Calculated properties

## triclinic Ga₂Zn₃CdAg₂S₈ [P1], at 8 GPa
LDA results
harmonic mean of the directional hole effective masses: 0.470 mₑ

## orthorhombic CO₂ [Pbcn], at 6 GPa
r²SCAN+D3(BJ) results
remark: doubtful
harmonic mean of the directional hole effective masses: 2.052 mₑ

## monoclinic C₁₀H₁₀Br₄N₂Pt [C2/m]
HISS results
remark: doubtful
harmonic mean of the directional hole effective masses: 2.643 mₑ

## orthorhombic GeS [Pnma], +3.6% shear strain between [100] and [010]
MS2 results
harmonic mean of the directional hole effective masses: 1.032 mₑ
measured: unstrained GeS (orthorhombic layered, Pnma): hole mass 1.59 m_e (along b, 77 K, ARPES)

## monoclinic SnCdAg₂STe₃ [Cm], Cm order with 50% unlike pairs
LAK results
harmonic mean of the directional hole effective masses: 0.282 mₑ

## monoclinic Ge₆SnSi₃C₆ [Pm]
rSCAN results
harmonic mean of the directional hole effective masses: 0.411 mₑ

## tetragonal Fr₂AsOF₅ [I4mm], -0.8% uniaxial strain along [110]
LDA results
harmonic mean of the directional hole effective masses: 2.008 mₑ

## rhombohedral SnGa₂ZnO₆ [R3]
r²SCAN results
harmonic mean of the directional hole effective masses: 1.977 mₑ

## rhombohedral GaIn₃Sr₂O₈ [R-3m]
PBEsol results
remark: doubtful
harmonic mean of the directional hole effective masses: 1.933 mₑ

## orthorhombic CsCN [Pmmn]
r²SCAN results
remark: doubtful
harmonic mean of the directional hole effective masses: 2.382 mₑ

## tetragonal Zn₄MgS₄Te [I-4m2]
MS2 results
harmonic mean of the directional hole effective masses: 0.486 mₑ

## rhombohedral CB₄Cl₆O [R3m], +4.5% shear strain between [0001] and [11-20]
rMS-RPBEl results
remark: doubtful
harmonic mean of the directional hole effective masses: 4.730 mₑ